At the DFT (PBE) level, Ba2Ti2Co2As4O [I4/mmm, no. 139] (+2.4% biaxial strain in the (001) plane, other dimensions held) shows a ⟨dNN⟩ of 2.549 Å, a d_min(Ti–first shell) of 2.068 Å and a first-shell Ti bond distance (max.) of 2.068 Å.
According to PBE0@PBE, NbAsO5 [P4/nmm, no. 129] (+2% uniaxial strain along [110]) has a calculated bandgap of 5.89 eV.
According to PBE0@PBE, Y2TaNbO8 [C222, no. 21] has a calculated bandgap of 4.70 eV.
According to DFT (PBEsol), InSc2N3 [P-3m1, no. 164] has a Hill shear modulus of 124.8 GPa, a VRH Young's modulus of 310.6 GPa, a C11 of 401.8 GPa, a C12 of 112.5 GPa and a C13 of 101.6 GPa.
According to DFT (PBEsol), Co2PtPd [Pmmm, no. 47] has a volume of 12.8 Å3/atom.
At the revPBE level, InGaS3 [R3c, no. 161] shows an E_f of -0.50 eV per atom.
At the DFT (PBE) level, CsKF2 [R-3m] (at 2 GPa) shows a volume of 22.4 Å3/atom.
At the SevenNet-0 (machine-learned potential) level, Zr4C3N [Pm-3m] shows a volume of 13.0 Å3/atom.
Experimentally, unstrained AgCl (Fm-3m) has a static permittivity of 11.15 (295 K). At the DFT (PBEsol) level, chlorargyrite (AgCl) (-3% biaxial strain in the (111) plane) shows a static dielectric constant κ of 11.7.
According to rev-vdW-DF2, Sb2TiAlO6 [Pmm2] has a magnetic moment of 0.07 Bohr magnetons per atom.
According to DFT (r2SCAN), Al2B2N3As [P-6m2, no. 187] has a directionally averaged hole effective mass (harmonic mean) of 0.183 m0.
At the DFT (PBE) level, MnFePt6 [P4/mmm, no. 123] (+2% biaxial strain in the (001) plane) shows a lattice parameter a of 3.994 Å, a length of lattice vector c of 7.665 Å, a crystallographic density Dx of 17.40 g/cm3, a ⟨dNN⟩ of 2.759 Å, a d_min(Pt–first shell) of 2.750 Å and a first-shell Pt bond distance (max.) of 2.824 Å.